Simulation summary

compound, symmetry, case, theory, volume [Å³/atom], experiment
Al4GaInN6, No. 8, (100) in-plane biaxial strain of +0.8%, PET-OMAD-S+D3(BJ) (machine-learned potential), 11, -
CoBa2SO6, No. 5, -, PBE+U, 13, -
ReMoS3Se, No. 156, (0001) in-plane biaxial strain of +2.4%, PBE+D3(BJ), 18, -
Bi4Au2YLa, No. 99, -, GGA-PBEsol, 26, -
BeCd3Se2Te2, No. 156, -, GGA-PBE, 29, -
CuI2, P4/mmm, -, DFT-LDA, 37, -
strontium cerium oxide, No. 156, -, GGA-PBE, 16, -
lithium iodide, No. 186, -, GGA-PBEsol, 32, LiI (Fm-3m): volume 27.00 Å³/atom (diffraction)